DFT results

Formula; Symmetry; Case; Theory; Mean atomic volume [Å³/atom]; expt.
Ga₃SbNAs₃; #25; -; rev-vdW-DF2; 21.9; -
La₂W₄SiGe₃C₂; #107; [110] axis strained uniaxially by -0.8%; PBEsol; 16.4; -
ordered Ga₀.₅Al₀.₅As; #156; +0.5% isotropic strain within the (0001) plane; r2SCAN; 23.0; -
Ge₃Sn₂C₃; #42; -; r2SCAN; 16.4; -
SiTe₂; #72; -; r2SCAN+D4; 35.2; -
Cs2K3LiF6; C2; -; PET-MAD-S 1.6 (machine-learned potential); 20.5; -
RuIrNiAl3; P4mm; -; r2SCAN+rVV10; 12.7; -
InGa₂P₃; #119; -; PBEsol; 21.8; -
ordered Sr₂Ge₀.₅Sn₀.₅; #166; -; PET-OMAD-S (machine-learned potential); 38.6; -
Ti₆InGaN₂; #225; -; optB88-vdW; 14.3; -
ordered Sc₀.₇₅Al₀.₂₅N; #221; at p = 15 GPa; MACE-MPA-0 (machine-learned potential); 10.2; -
LaRh₃Ga₂; #191; -; mBEEF; 17.3; -
BeZnSeTe; #25; [001] axis strained uniaxially by +1.2%; PBEsol; 22.3; -
rock-salt InN; -; -; PET-OMAD-S (machine-learned potential); 12.6; InN (P63mc): volume 15.39 Å³/atom (diffraction)
Cu3AlS4; I-42m; +1.5% uniaxial strain along [001]; HSE06; 18.2; -
CaSnC₄N₄S₄; #5; -; PET-OMAD-S (machine-learned potential); 17.1; -
MgAg2SnS4; I-42m; -; PET-OMAD-S (machine-learned potential); 23.2; -
TiSiC₂; #186; at p = 5 GPa; PBEsol; 11.3; -
AlN; #225; -1.2% isotropic strain within the (001) plane; r2SCAN+D3(BJ)-ATM; 8.0; unstrained AlN (P63mc): volume 10.43 Å³/atom (diffraction)
InGaO₃; #36; [100] axis strained uniaxially by +0.75%; r2SCAN+D3(BJ); 12.3; unstrained InGaO3 (P63/mmc): volume 11.42 Å³/atom (diffraction)
Pb₄SSe₂Te; #160; -; PBEsol; 28.9; -
antifluorite Li₂O; -; [110] axis strained uniaxially by +1.6%; PBEsol+D3; 7.9; unstrained Li2O (Fm-3m): volume 8.19 Å³/atom (diffraction)
AlAu; #187; superlattice period 1 + 1; r2SCAN; 17.2; -
Hf2NiGa3; R-3m; -; HSE12s; 15.9; -